First-principles data

According to AM05, WMoGeSi3 (space group Cm) has a density of states within about 0.2 eV of the Fermi energy of 0.099 states/eV per atom.
At the EAM (force field) level, Fe2CoPd (space group P4/mmm) ((001) biaxial strain, ε = -0.5%) shows an E(ε) − E(0) of 0.056 meV atom⁻¹ and an average in-plane normal stress (+ tensile, − compressive) of -0.167 GPa.
According to HSE06@PBE, AgAlO2 (space group P63/mmc) (+0.5% biaxial strain in the (0001) plane) has a calculated bandgap energy of 2.88 eV. In experiments on unstrained AgAlO2 (β, cristobalite type), the band gap is 2.95 eV.
At the GW (G₀W₀@PBE) level, wurtzite boron phosphide shows a calculated bandgap energy of 1.68 eV. As measured, BP (F-43m) has a band gap of 2.0 eV (300 K).
At the revTPSS level, Pb2SnNbO6 (space group P4/mmm) (under an applied pressure of 9 GPa) shows a calculated bandgap energy of 0.00 eV.
At the PBEsol level, Co2Pd (space group Immm) (+3% (001) biaxial strain, out-of-plane dimension fixed) (remark: doubtful) shows an E(ε) − E(0) of 31.10 meV atom⁻¹.
According to PBE0@PBE, Ca3WO6 (space group R-3) (at 16 GPa) has a calculated bandgap energy of 6.12 eV. In experiments on Ca3WO6 (P21/c) at ambient pressure, the band gap is 3.6 eV (powder, diffuse reflectance).
According to PBEsol, Y2InN3 (space group P-3m1) (under an applied pressure of 10 GPa) has a volume per atom of 13.0 Å³/atom.
At the MACE-MPA-0 (machine-learned potential) level, SrCaCu2O4 (space group P4/mmm) ((001) biaxial strain, ε = +1%) shows a volume per atom of 13.0 Å³/atom.
At the MACE-MPA-0 (machine-learned potential) level, MgZn4O5 (space group I-4) shows a B0 of 127 GPa.
According to PBE+U, Mn2Mo2O7 (space group Fdd2) has an a-axis length of 7.901 angstrom, a lattice parameter b of 21.33 angstrom and a c lattice constant of 7.357 angstrom.
According to PBE, a freestanding sheet of PbSnO2 (in-plane strain: +1.6%, biaxial) has an electron affinity χ of 2.27 eV.
At the PBE+D3(BJ) level, AlVTe4 (space group P-6m2) shows a formation energy per atom of -0.16 eV atom⁻¹.
At the PBE level, B1 lead(II) selenide shows a volume per atom of 30.1 Å³/atom. In the lab, PbSe (Fm-3m) shows a volume of 28.45 Å³/atom (120 K, diffraction).
According to PBE+D3(BJ), trigonal iridium ditelluride (uniaxial strain ∥ [11-20]: +1.5%) has a calculated bandgap energy of 0.00 eV. Measurements on unstrained IrTe2 (C2/m) find a band gap of 0 eV (a metal, no gap).
According to r2SCAN, 2H-SiC (space group P63mc) (started as wurtzite) has a calculated bandgap energy of 2.68 eV. Experiment gives it a band gap of 3.2 eV (2H).